Calculated properties

DFT (PBEsol) predicts that Ga5AlN6 (Cm, no. 8) (ε_biax = +1.6% in the (010) plane) has a unit-cell parameter a of 10.67 Å, a b-axis length of 3.140 Å, a cell parameter along the c axis of 9.091 Å, a ρ of 5.540 g/cm^3, a nearest-neighbor distance averaged over all atoms of 1.940 Å and a d_min(Al–first shell) of 1.911 Å.
DFT (PBEsol) gives Zr5CN4 (R-3m, no. 166) (under 4 GPa pressure) a unit-cell parameter a of 3.226 Å, a cell parameter along the c axis of 39.39 Å, a ρ of 7.356 g/cm^3, a nearest-neighbor distance averaged over all atoms of 2.271 Å, a d_min(N–first shell) of 2.264 Å and a largest N–ligand distance in the first coordination shell of 2.307 Å.
DFT (PBEsol) predicts that SrCoNO2 (P4/mmm) has a unit-cell parameter a of 3.995 Å, a cell parameter along the c axis of 3.433 Å, a ρ of 5.834 g/cm^3, a nearest-neighbor distance averaged over all atoms of 2.013 Å, a d_min(Co–first shell) of 1.717 Å and a largest Co–ligand distance in the first coordination shell of 1.717 Å.
DFT (PBE) gives CuAlTe2 (I-42d) (-1.2% uniaxial strain along [110]) a unit-cell parameter a of 6.055 Å, a cell parameter along the c axis of 12.19 Å, a ρ of 5.140 g/cm^3, a nearest-neighbor distance averaged over all atoms of 2.609 Å, a d_min(Al–first shell) of 2.656 Å and a largest Al–ligand distance in the first coordination shell of 2.663 Å. Experiment gives unstrained CuAlTe2 (chalcopyrite, I-42d) a = 5.976, c = 11.8 Å (298 K) and a density of 5.5 g/cm³.
DFT (r2SCAN) gives PbGe4Se3Te2 (R3m) (+2.4% biaxial strain in the (0001) plane) a unit-cell parameter a of 4.206 Å, a cell parameter along the c axis of 52.94 Å, a ρ of 6.079 g/cm^3, a nearest-neighbor distance averaged over all atoms of 2.803 Å, a d_min(Ge–first shell) of 2.722 Å and a largest Ge–ligand distance in the first coordination shell of 3.239 Å.
DFT (PBEsol) gives HfCoNi2Si4 (Pm, no. 6) (uniaxially strained by -1% along [100]) a unit-cell parameter a of 5.199 Å, a b-axis length of 3.666 Å, a cell parameter along the c axis of 5.501 Å, a ρ of 7.564 g/cm^3, a nearest-neighbor distance averaged over all atoms of 2.318 Å and a d_min(Co–first shell) of 2.194 Å.
DFT (PBEsol) gives GeSi3 (Pmn2_1, no. 31) (ε_biax = +1.5% in the (001) plane) a unit-cell parameter a of 3.940 Å, a b-axis length of 7.883 Å, a cell parameter along the c axis of 5.412 Å, a ρ of 3.100 g/cm^3, a nearest-neighbor distance averaged over all atoms of 2.375 Å and a d_min(Ge–first shell) of 2.404 Å.
DFT (PBEsol) gives Fe2CoNi (P4mm, no. 99) (uniaxially strained by +4.5% along [110]) a unit-cell parameter a of 2.953 Å, a cell parameter along the c axis of 15.44 Å, a ρ of 8.488 g/cm^3, a nearest-neighbor distance averaged over all atoms of 2.413 Å, a d_min(Fe–first shell) of 2.400 Å and a largest Fe–ligand distance in the first coordination shell of 2.953 Å.
DFT (PBE) gives Hg5Zn3S7Se (P3m1, no. 156) a unit-cell parameter a of 4.098 Å, a cell parameter along the c axis of 27.27 Å, a ρ of 6.292 g/cm^3, a nearest-neighbor distance averaged over all atoms of 2.487 Å, a d_min(S–first shell) of 2.349 Å and a largest S–ligand distance in the first coordination shell of 2.582 Å.
DFT (PBE) predicts that CoPd (P3m1, no. 156) has a unit-cell parameter a of 2.678 Å, a cell parameter along the c axis of 17.17 Å, a ρ of 10.29 g/cm^3, a nearest-neighbor distance averaged over all atoms of 2.570 Å, a d_min(Co–first shell) of 2.459 Å and a largest Co–ligand distance in the first coordination shell of 2.678 Å.
DFT (PBEsol) predicts that matlockite (PbFCl) (P4/nmm, no. 129) (under 2 GPa pressure) has a unit-cell parameter a of 4.029 Å, a cell parameter along the c axis of 7.090 Å, a ρ of 7.551 g/cm^3, a nearest-neighbor distance averaged over all atoms of 2.679 Å, a d_min(Pb–first shell) of 2.504 Å and a largest Pb–ligand distance in the first coordination shell of 2.504 Å. Experimentally, PbFCl (P4/nmm) at ambient pressure has a = 4.11, c = 7.246 Å. Experimentally, PbFCl (matlockite, P4/nmm) at ambient pressure has a density of 7.05 g/cm³.
DFT (PBEsol) predicts that In4PAs2Sb (Pmm2) (-1.2% biaxial strain in the (001) plane) has a unit-cell parameter a of 4.289 Å, a b-axis length of 8.613 Å, a cell parameter along the c axis of 6.208 Å, a ρ of 5.517 g/cm^3, a nearest-neighbor distance averaged over all atoms of 2.608 Å and a d_min(In–first shell) of 2.544 Å.